Computed values

| Compound | Symmetry | Case | Method | Remark | Volume [Å³/atom] | observed |
|---|---|---|---|---|---|---|
| C | Fd-3m | +2.4% uniaxial strain along [111] | SCC-DFTB (tight binding) | - | 5.7 | unstrained C (Fd-3m): volume 5.67 Å³/atom (diffraction) |
| ordered Si0.5Sn0.25Ge0.25 | #9 | - | HSEsol | - | 23.4 | - |
| titanium platinum silicide (TiPtSi) | #62 | - | PET-OMAD-S (machine-learned potential) | - | 14.5 | - |
| Pd5Ge | C2/m | - | PBEsol | - | 14.6 | - |
| primitive-mixed CuAu Cu2ZnSnS4 | - | - | PET-OMat-S (machine-learned potential) | - | 20.3 | Cu2ZnSnS4 (I-4): volume 20.02 Å³/atom (293 K, diffraction) |
| Ni-Rh-Al compound Ni3RhAl6 | #38 | - | PBEsol | - | 12.8 | - |
| indium lutetium scandium oxide (In6LuScO2) | #225 | - | HSEsol | - | 20.6 | - |
| scandium thallium sulfide (ScTlS2) | #166 | - | r2SCAN | - | 23.3 | - |
| cesium lanthanum scandium sulfide (Cs3La2ScS6) | #8 | - | PET-MAD-S 1.6+D3(BJ) (machine-learned potential) | - | 29.8 | - |
| cotunnite HfO2 | - | -1.2% isotropic strain within the (001) plane | HSE06 | - | 9.8 | unstrained HfO2 (P21/c): volume 11.53 Å³/atom (diffraction) |
| manganese gallium boride (Mn2GaB6) | #166 | - | WC | - | 8.2 | - |
| LaGeAl | #187 | - | PET-OMat-S (machine-learned potential) | - | 23.7 | LaGeAl (I41md): volume 23.23 Å³/atom (diffraction) |
| Ca3SSe2 | #164 | pressure: 2 GPa | PET-OMat-S+D3(BJ) (machine-learned potential) | - | 23.5 | - |
| ordered CaS0.75Se0.25 | #123 | - | r2SCAN | - | 23.9 | - |
| Co-Au compound CoAu5 | #65 | - | r²SCAN+rVV10 | not the ground state | 16.5 | - |
| EuOH | #166 | -4.5% isotropic strain within the (0001) plane | PBEsol | - | 12.4 | - |
| hexagonal ZnS | - | - | vdW-DF2 | - | 21.7 | volume 19.81 Å³/atom (diffraction) |
| Ta5Rh | C2/m | - | HSE06 | - | 17.2 | - |
| Pd-Au-Co-Sn compound PdAuCoSn2 | #156 | - | r2SCAN | - | 18.1 | - |
| beryllium zinc oxide (BeZn3O4) | #121 | pressure: 2.5 GPa | r2SCAN | - | 10.2 | - |
| 2H-Si | - | -1.5% isotropic strain within the (0001) plane | EDIP (force field) | - | 19.6 | unstrained Si (Fd-3m): volume 20.02 Å³/atom (diffraction) |
| La6AsP3Se2 | #5 | - | HSE06 | - | 28.0 | - |
| Al-Mo compound AlMo5 | #65 | - | PBEsol | - | 15.2 | - |
| CdHg6S7 | R3m | - | r2SCAN | - | 26.0 | - |
| Mg-Ti-Zr compound Mg2Ti2Zr | #139 | - | HSE06 | - | 20.4 | - |
| Ti-Rh-Co-Ni compound TiRhCoNi | #47 | - | r²SCAN+rVV10 | - | 12.4 | - |
| LuCuO2 | R-3m | +2% biaxial strain in the (10-10) plane | r2SCAN | - | 14.8 | - |
| LiAgAl2Se3Te | #1 | - | PBEsol | - | 24.8 | - |
| Ti-Pt-Co-Al compound Ti3Pt2CoAl3 | #189 | - | r2SCAN | - | 15.0 | - |
| chromium cobalt germanide (CrCoGe) | #194 | - | PET-OMat-S (machine-learned potential) | - | 12.2 | volume 12.43 Å³/atom (300 K, diffraction) |
| SiWCN | #156 | - | PBEsol | - | 10.8 | - |
| Mo-Cu compound Mo3Cu | #71 | - | r²SCAN+SOC | - | 14.8 | - |